Tl2Ta2(HP5O16)(PO4)2 (P21/m): theory against experiment

Volume. Calculations give 14.32 Å³/atom with r²SCAN. Measurements give 14.17 Å³/atom (diffraction).